According to RPBE, Rh3Ir in Pmm2 (remark: doubtful: it includes the strain energy of another functional's geometry) has a formation energy of 0.05 eV per atom.
According to GGA-PBE, the (111) surface of Au3Zn in Pm-3m (11.6 Å thick film) has a work function Φ of 4.98 eV.
According to revTPSS, Va_{Te} (q = 0) in PbSnSeTe in R3m (28-atom simulation cell) has a net spin magnetisation per cell of 0.000 μB and a highest spin magnetic moment among all atomic sites of 0.000 μB.
At the r2SCAN meta-GGA level, the (111) surface of vacancy-ordered double perovskite Cs2SnCl6 in Fm-3m (6.0 Å film) shows a surface energy per unit area of 0.09 J/m².
At the GW (G₀W₀@PBE) level, 3R-MoSe2 in R3m shows a theoretical VBM–CBM gap of 1.09 eV. In the lab, MoSe2 (3-layer polytype, R3m) shows an optical gap of 1.51 eV (nanostructure, 2 layers, photoluminescence).
According to PBE+D3, a film with its surfaces parallel to the (0001) planes of Ge3N4 (roughly 8 Å in thickness, outermost N sites occupied by Sb) has a valence band maximum below the vacuum level of 4.92 eV.
At the GGA-PBE level, the (110) surface of PtNiGa2 in P4/mmm (6.4 Å film) (remark: doubtful: it includes the strain energy of another functional's geometry) shows a surface energy per unit area of 0.66 J/m².
According to GGA-PBEsol, Va_{O} (q = 0) (next to 3 Al and 1 Cu) in Cu2GaAlO4 in C2/m (+2.4% biaxial (10-10) strain, 32-atom supercell, elemental reference states) has an E_f of 5.81 eV.